Li₄MgO₃ in R3̄m, no. 166 was studied in DFT (r2SCAN), where its volume equals 8.2 Å³/atom.
ordered Sr₀.₅Ca₀.₅O in R3̄m, no. 166 was studied in DFT (r2SCAN), where its volume equals 15.4 Å³/atom.
When BAs (F-43m) is measured, the volume is 13.63 Å³/atom (diffraction). BAs in R3m, no. 160 was studied in HSE06+D3, where its volume equals 13.2 Å³/atom.
LaFe₂O₅ in Pbam, no. 55 was studied in r²SCAN+U, where its volume equals 12.3 Å³/atom.